crystal & space group & case & observed & functional & result \\
\hline
rutile VO2 & P42/mnm & -1.2% uniaxial strain along [001] & unstrained VO2 (P42/mnm): volume = 9.77 Å³/atom (diffraction) & DFT-PBEsol & average volume per atom 9.6 Å^3/atom \\
CsCo3F10 (cesium cobalt fluoride) & Pma2 & - & - & DFT-r2SCAN & magnetization M 0.00 μ_B/atom \\
TaVN2 (tantalum vanadium nitride) & Amm2 & - & - & PET-OMat-S (machine-learned potential) & average volume per atom 9.9 Å^3/atom \\
ZrHf5C6 & C2/m & - & - & DFT-r2SCAN & enthalpy of formation -1.16 eV/atom \\
ScPb3B3 (scandium lead boride) & R3m & - & - & PET-OMat-S (machine-learned potential) & stiffness matrix element C44 3.97 GPa \\
RePtSb (rhenium platinum antimonide) & F-43m & - & - & SevenNet-0 (machine-learned potential) & average volume per atom 19.5 Å^3/atom \\
ordered W0.5Mo0.5S0.25Se1.75 & Pm & (001) biaxial strain, ε = +4.5% & - & GFN1-xTB (tight binding) & theoretical lowest direct bandgap 0.902 eV \\
Li2AgNbO4 (lithium silver niobium oxide) & P-6m2 & - & - & DFT-PBEsol & enthalpy of formation -1.65 eV/atom \\